First-principles data

| compound | symmetry | method | remark | result | experiment |
|---|---|---|---|---|---|
| Zr4AuAg | #123 | PET-OMAD-S (machine-learned potential) | - | elastic stiffness constant C44 64.72 GPa; polycrystalline Poisson's ratio ν (Hill average) 0.380; polycrystalline longitudinal sound velocity 4.023 km s⁻¹; transverse acoustic velocity vT in polycrystalline form 1.768 km s⁻¹; θD from the mean sound velocity 217.1 K | - |
| LaNiAgSi2 | P4/nmm | PET-OMat-S (machine-learned potential) | - | elastic stiffness constant C44 74.66 GPa; polycrystalline Poisson's ratio ν (Hill average) 0.261; polycrystalline longitudinal sound velocity 5.285 km s⁻¹; transverse acoustic velocity vT in polycrystalline form 3.005 km s⁻¹; θD from the mean sound velocity 380.3 K | - |
| Cd2Hg2STe3 | #160 | Stillinger-Weber (force field) | - | elastic stiffness constant C44 17.14 GPa; polycrystalline Poisson's ratio ν (Hill average) 0.322; polycrystalline longitudinal sound velocity 3.252 km s⁻¹; transverse acoustic velocity vT in polycrystalline form 1.667 km s⁻¹; θD from the mean sound velocity 176.2 K | - |
| CoCu4 | R-3m | PET-OMat-S (machine-learned potential) | - | elastic stiffness constant C44 47.07 GPa; polycrystalline Poisson's ratio ν (Hill average) 0.334; polycrystalline longitudinal sound velocity 5.031 km s⁻¹; transverse acoustic velocity vT in polycrystalline form 2.514 km s⁻¹; θD from the mean sound velocity 371.0 K | - |
| CsTiO6I | #149 | SevenNet-l3i5 (machine-learned potential) | - | elastic stiffness constant C44 9.92 GPa; polycrystalline Poisson's ratio ν (Hill average) 0.320; polycrystalline longitudinal sound velocity 4.293 km s⁻¹; transverse acoustic velocity vT in polycrystalline form 2.210 km s⁻¹; θD from the mean sound velocity 281.0 K | - |
| Fr3K2AgP2 | R-3m | r2SCAN | - | elastic stiffness constant C44 5.99 GPa; polycrystalline Poisson's ratio ν (Hill average) 0.306; polycrystalline longitudinal sound velocity 2.428 km s⁻¹; transverse acoustic velocity vT in polycrystalline form 1.282 km s⁻¹; θD from the mean sound velocity 128.5 K | - |
| Ca2Ag | #139 | MACE-MPA-0 (machine-learned potential) | - | elastic stiffness constant C44 16.02 GPa; polycrystalline Poisson's ratio ν (Hill average) 0.249; polycrystalline longitudinal sound velocity 3.616 km s⁻¹; transverse acoustic velocity vT in polycrystalline form 2.091 km s⁻¹; θD from the mean sound velocity 219.1 K | - |
| H3SBr | #160 | r2SCAN+D3(BJ) | doubtful: it relaxed to a cell whose proportions differ from the given one's by over 8% | elastic stiffness constant C44 10.75 GPa; polycrystalline Poisson's ratio ν (Hill average) 0.285 | - |
| Ta2Pd | #129 | EAM (force field) | - | elastic stiffness constant C44 82.32 GPa; polycrystalline Poisson's ratio ν (Hill average) 0.360; polycrystalline longitudinal sound velocity 4.085 km s⁻¹; transverse acoustic velocity vT in polycrystalline form 1.910 km s⁻¹; θD from the mean sound velocity 246.9 K | - |
| Ta2VCr | #123 | MACE-MPA-0 (machine-learned potential) | - | elastic stiffness constant C44 54.22 GPa; mixing enthalpy with respect to P4/mmm V3Cr and P4/mmm Ta3Cr 3.979 meV per atom; polycrystalline Poisson's ratio ν (Hill average) 0.348; polycrystalline longitudinal sound velocity 4.908 km s⁻¹; transverse acoustic velocity vT in polycrystalline form 2.367 km s⁻¹; θD from the mean sound velocity 318.6 K | - |
| Ba4SiGe | R-3m | SevenNet-l3i5 (machine-learned potential) | - | elastic stiffness constant C44 11.66 GPa; polycrystalline Poisson's ratio ν (Hill average) 0.352; polycrystalline longitudinal sound velocity 2.764 km s⁻¹; transverse acoustic velocity vT in polycrystalline form 1.319 km s⁻¹; θD from the mean sound velocity 124.9 K | - |
| PtIn5 | #140 | PET-MAD-S 1.6 (machine-learned potential) | - | elastic stiffness constant C44 14.83 GPa; polycrystalline Poisson's ratio ν (Hill average) 0.356; polycrystalline longitudinal sound velocity 3.156 km s⁻¹; transverse acoustic velocity vT in polycrystalline form 1.493 km s⁻¹; θD from the mean sound velocity 175.6 K | - |
| BaRh2GaAs | #107 | SevenNet-0 (machine-learned potential) | - | elastic stiffness constant C44 22.97 GPa; polycrystalline Poisson's ratio ν (Hill average) 0.344; polycrystalline longitudinal sound velocity 3.206 km s⁻¹; transverse acoustic velocity vT in polycrystalline form 1.563 km s⁻¹; θD from the mean sound velocity 188.0 K | - |
| Mg2CuAl | #194 | PET-OMat-S (machine-learned potential) | - | elastic stiffness constant C44 39.20 GPa; polycrystalline Poisson's ratio ν (Hill average) 0.249; polycrystalline longitudinal sound velocity 6.023 km s⁻¹; transverse acoustic velocity vT in polycrystalline form 3.483 km s⁻¹; θD from the mean sound velocity 442.9 K | - |
| ScAlGe | I4/mmm | PET-OMat-S (machine-learned potential) | - | elastic stiffness constant C44 36.40 GPa; polycrystalline Poisson's ratio ν (Hill average) 0.269; polycrystalline longitudinal sound velocity 5.766 km s⁻¹; transverse acoustic velocity vT in polycrystalline form 3.243 km s⁻¹; θD from the mean sound velocity 408.1 K | - |
| HfMoN2 | P-6m2 | SevenNet-0 (machine-learned potential) | doubtful: it relaxed to a cell whose proportions differ from the given one's by over 8% | elastic stiffness constant C44 92.15 GPa; polycrystalline Poisson's ratio ν (Hill average) 0.389 | - |
| Sr2MgPd4Sb3 | #115 | PET-MAD-S 1.6 (machine-learned potential) | doubtful: the cell is unstable against strain in DFT | elastic stiffness constant C44 21.06 GPa; polycrystalline Poisson's ratio ν (Hill average) 0.357 | - |
| ScInGaCrO6 | #146 | PET-OMat-S (machine-learned potential) | - | elastic stiffness constant C44 80.04 GPa; maximum zone-centre phonon frequency ω_max of the modelled cell 626.2 1/cm; mixing enthalpy with respect to R3 ScIn2CrO6 and R3 ScGa2CrO6 3.527 meV per atom; polycrystalline Poisson's ratio ν (Hill average) 0.305; polycrystalline longitudinal sound velocity 7.130 km s⁻¹; transverse acoustic velocity vT in polycrystalline form 3.775 km s⁻¹ | - |
| YSc2N3 | #129 | PBEsol | - | elastic stiffness constant C44 145.8 GPa; polycrystalline Poisson's ratio ν (Hill average) 0.196; polycrystalline longitudinal sound velocity 8.788 km s⁻¹; transverse acoustic velocity vT in polycrystalline form 5.402 km s⁻¹; θD from the mean sound velocity 768.6 K | - |
| Mn2Au3Al | #99 | MACE-MPA-0 (machine-learned potential) | - | elastic stiffness constant C44 42.81 GPa; polycrystalline Poisson's ratio ν (Hill average) 0.382 | - |
| CrMo2C2 | C2/m | MACE-MPA-0 (machine-learned potential) | - | elastic stiffness constant C44 98.76 GPa; polycrystalline Poisson's ratio ν (Hill average) 0.309; polycrystalline longitudinal sound velocity 6.517 km s⁻¹; transverse acoustic velocity vT in polycrystalline form 3.426 km s⁻¹; θD from the mean sound velocity 515.6 K | - |
| L12 Fe3Ge | - | PBEsol | - | elastic stiffness constant C44 118.4 GPa; maximum spin magnetic moment on a single atom 2.103 Bohr magnetons; polycrystalline Poisson's ratio ν (Hill average) 0.342; polycrystalline longitudinal sound velocity 6.015 km s⁻¹; transverse acoustic velocity vT in polycrystalline form 2.945 km s⁻¹; θD from the mean sound velocity 434.5 K | ordered moment 2.2 μB (for Fe, magnetization and Mossbauer spectroscopy) |
| WMoSi2 | #99 | PET-OMat-S (machine-learned potential) | - | elastic stiffness constant C44 195.5 GPa; polycrystalline Poisson's ratio ν (Hill average) 0.223; polycrystalline longitudinal sound velocity 6.598 km s⁻¹; transverse acoustic velocity vT in polycrystalline form 3.939 km s⁻¹; θD from the mean sound velocity 536.2 K | - |
| VRu2Si | P42/mmc | MACE-MPA-0 (machine-learned potential) | - | elastic stiffness constant C44 123.8 GPa; maximum zone-centre phonon frequency ω_max of the modelled cell 361.8 1/cm; polycrystalline Poisson's ratio ν (Hill average) 0.319; polycrystalline longitudinal sound velocity 6.899 km s⁻¹; transverse acoustic velocity vT in polycrystalline form 3.557 km s⁻¹; θD from the mean sound velocity 504.1 K | - |
| LaCuNiGe2 | #119 | PET-OMat-S (machine-learned potential) | - | elastic stiffness constant C44 52.27 GPa; polycrystalline Poisson's ratio ν (Hill average) 0.288; polycrystalline longitudinal sound velocity 4.652 km s⁻¹; transverse acoustic velocity vT in polycrystalline form 2.538 km s⁻¹; θD from the mean sound velocity 322.2 K | - |
| BaRhTeO6 | #149 | MACE-MPA-0 (machine-learned potential) | - | elastic stiffness constant C44 29.07 GPa; polycrystalline Poisson's ratio ν (Hill average) 0.317; polycrystalline longitudinal sound velocity 4.998 km s⁻¹; transverse acoustic velocity vT in polycrystalline form 2.590 km s⁻¹; θD from the mean sound velocity 342.7 K | - |
| chalcopyrite AgGaSe2 | - | SOGGA | - | elastic stiffness constant C44 20.83 GPa; polycrystalline Poisson's ratio ν (Hill average) 0.372; polycrystalline longitudinal sound velocity 3.852 km s⁻¹; transverse acoustic velocity vT in polycrystalline form 1.738 km s⁻¹; θD from the mean sound velocity 202.4 K | C44 21.2 GPa (inelastic neutron scattering), Debye temperature 156 K (chalcopyrite) |
| Ba2TiSnO6 | P4/mmm | PBEsol | - | elastic stiffness constant C44 109.6 GPa; polycrystalline Poisson's ratio ν (Hill average) 0.237; polycrystalline longitudinal sound velocity 6.768 km s⁻¹; transverse acoustic velocity vT in polycrystalline form 3.973 km s⁻¹; θD from the mean sound velocity 553.3 K | - |
| PtNi6 | #166 | PET-OMat-S (machine-learned potential) | - | elastic stiffness constant C44 80.37 GPa; polycrystalline Poisson's ratio ν (Hill average) 0.305; polycrystalline longitudinal sound velocity 5.487 km s⁻¹; transverse acoustic velocity vT in polycrystalline form 2.907 km s⁻¹; θD from the mean sound velocity 425.8 K | - |
| Ni2Cu3Al3 | #189 | PBEsol | - | elastic stiffness constant C44 81.46 GPa; polycrystalline Poisson's ratio ν (Hill average) 0.295; polycrystalline longitudinal sound velocity 6.147 km s⁻¹; transverse acoustic velocity vT in polycrystalline form 3.317 km s⁻¹; θD from the mean sound velocity 478.1 K | - |
| Mg2Zn3S3Te2 | #160 | PET-OMAD-S (machine-learned potential) | - | elastic stiffness constant C44 1.75 GPa; polycrystalline Poisson's ratio ν (Hill average) 0.417; polycrystalline longitudinal sound velocity 4.035 km s⁻¹; transverse acoustic velocity vT in polycrystalline form 1.520 km s⁻¹; θD from the mean sound velocity 177.9 K | - |
| PdAuAgIn | #119 | PET-MAD-S 1.6 (machine-learned potential) | - | elastic stiffness constant C44 56.52 GPa; polycrystalline Poisson's ratio ν (Hill average) 0.391 | - |